Calculated properties

In the lab, unstrained ZnTe (F-43m) shows a volume of 28.22 Å³/atom (diffraction). Within Stillinger-Weber (force field), hexagonal ZnTe (zinc telluride) (P6_3mc) (+0.75% strain applied along the [11-20] axis) is found to have a volume of 28.5 Å³/atom. Within MACE-MPA-0 (machine-learned potential), orthorhombic CrMnSe2 (Imm2) is found to have a formation energy of -0.35 eV/atom. MgZnO2 (Pmc21) (+0.8% uniaxial strain along [100]) was studied in PET-MAD-S 1.6 (machine-learned potential), where its lowest optical phonon at the zone centre (negative if imaginary) equals 100.5 cm⁻¹. trigonal InGaAs2 (P3m1) was studied in SevenNet-l3i5 (machine-learned potential), where its formation energy equals -0.26 eV/atom. tetragonal LuNbO4 (lutetium niobate) (P-4m2) was studied in DFT (PBEsol), where its hole mass (harmonic mean over directions) equals 1.461 m_e. hexagonal Ga2BiBr (P-6m2) (with the lattice vectors of Ga2BiI) was studied in rev-vdW-DF2, where its density of states within about 0.2 eV of the Fermi level equals 0.246 states/eV per atom. Within DFT (PBEsol), orthorhombic CuPF4 (Cmmm) (8 GPa) is found to have a net magnetic moment of 0.03 μB/atom. monoclinic HfTaSe4 (P2/m) was studied in PBE+D3(BJ), where its volume equals 22.4 Å³/atom. Within PET-OMat-S (machine-learned potential), rhombohedral In4GaN2As3 (R3m) is found to have a formation energy of 0.13 eV/atom. rhombohedral TaNbW5Mo (R3m) was studied in r2SCAN+rVV10 (remark: doubtful), where its density of states within about 0.2 eV of the Fermi level equals 0.360 states/eV per atom. Within DFT-LDA, tetragonal NbRu2Al (P4/mmm) (+2.25% shear deformation between [110] and [001]) is found to have a density of states within about 0.2 eV of the Fermi level of 0.311 states/eV per atom, a mean Fermi velocity of 4.479 10⁵ m/s, an energy relative to the unstrained cell of 2.433 meV/atom and a shear stress of 2.454 GPa. tetragonal Zn3SeTe2 (I-4m2) (+2.4% strain applied along the [001] axis) was studied in DFT (PBEsol), where its volume equals 26.2 Å³/atom. A 2D sheet of CdZnCl4 was studied in rev-vdW-DF2, where its mean in-plane Young's modulus of the sheet equals 31.41 N/m. trigonal WSnHfSe6 (P3m1) (with the lattice vectors of VSnHfSe6) was studied in rev-vdW-DF2, where its density of states within about 0.2 eV of the Fermi level equals 0.229 states/eV per atom. Within MACE-MPA-0 (machine-learned potential), tetragonal CrNbCN (P4/mmm) (remark: not the ground state; without LO-TO splitting) is found to have a highest zone-center phonon frequency of 420 cm-1. ScGe2SbSe5 (P3m1) (-2.25% biaxial strain in the (0001) plane, other dimensions held) was studied in rev-vdW-DF2, where its calculated band gap equals 0.29 eV. Within r2SCAN meta-GGA, orthorhombic HfSnO4 (Cmmm) is found to have a calculated smallest direct gap of 2.786 eV. hexagonal GaBN2 (P-62m) (0.5 GPa) was studied in GLLB-SC (remark: doubtful), where its hole mass (harmonic mean over directions) equals 1.329 m_e. Within EAM (force field), TiCuAl4 (Amm2) (-0.5% biaxial strain in the (001) plane) is found to have an energy relative to the unstrained cell of 0.250 meV/atom and a mean in-plane stress, positive in tension of -0.505 GPa. In experiments on AuCd (Pm-3m), the formation enthalpy is -37.8 kJ/mol. Within PET-MAD-S 1.6 (machine-learned potential), hexagonal AuCd (P-6m2) (remark: doubtful: it relaxed to a cell whose proportions differ from the given one's by over 8%) is found to have a formation energy of -0.12 eV/atom. orthorhombic BaSrHfTiO6 (Pmm2) was studied in SevenNet-l3i5 (machine-learned potential), where its formation energy equals -3.24 eV/atom. trigonal Ga2PAs (P3m1) was studied in r2SCAN meta-GGA, where its volume equals 21.7 Å³/atom. tetragonal BiSb (bismuth antimonide) (P4/mmm) (initial space group P4/mmm) was studied in DFT (PBEsol), where its formation energy equals 0.05 eV/atom. Ga3AsSb2 (I-4m2) (on the lattice of In3AsSb2) was studied in PET-MAD-S 1.6 (machine-learned potential) (remark: without LO-TO splitting), where its highest zone-center phonon frequency equals 199 cm-1. trigonal HgZnSSe (P3m1) ((0001)-plane biaxial strain: -1.5%) was studied in Stillinger-Weber (force field), where its energy relative to the unstrained cell equals 3.678 meV/atom and its mean in-plane stress, positive in tension equals -1.631 GPa. Within DFT (PBEsol), rhombohedral NaNbO3 (sodium niobate) (R3m) (remark: doubtful) is found to have a hole mass (harmonic mean over directions) of 1.654 m_e. KLiSnN2 (P-4m2) (+1% biaxial strain in the (100) plane, other dimensions held) was studied in r2SCAN meta-GGA, where its hole mass (harmonic mean over directions) equals 1.776 m_e, its energy relative to the unstrained cell equals 1.125 meV/atom and its mean in-plane stress, positive in tension equals 1.380 GPa. Within MACE-MPA-0+D3(BJ) (machine-learned potential), monoclinic SnSi7C8 (Cm) (biaxially strained by +1% in the (001) plane, cell otherwise fixed) is found to have an energy relative to the unstrained cell of 3.664 meV/atom and a mean in-plane stress, positive in tension of 5.232 GPa. Within HSE06 hybrid DFT, pyrite-type ruthenium diselenide is found to have a calculated smallest direct gap of 1.273 eV. 1T-hafnium disulfide (P-3m1) ((0001)-plane biaxial strain: -1%) was studied in HSE06@PBE, where its calculated smallest direct gap equals 2.762 eV. Within DFT (PBE), A15 V3Pb (Pm-3n) (-1.6% uniaxial strain along [111]) is found to have a density of states within about 0.2 eV of the Fermi level of 1.346 states/eV per atom, an energy relative to the unstrained cell of 0.200 meV/atom and a uniaxial stress, positive in tension of -0.603 GPa. rhombohedral CuAuO2 (R-3m) was studied in DFT (PBEsol), where its density of states within about 0.2 eV of the Fermi level equals 0.464 states/eV per atom and its mean Fermi velocity equals 3.415 10⁵ m/s.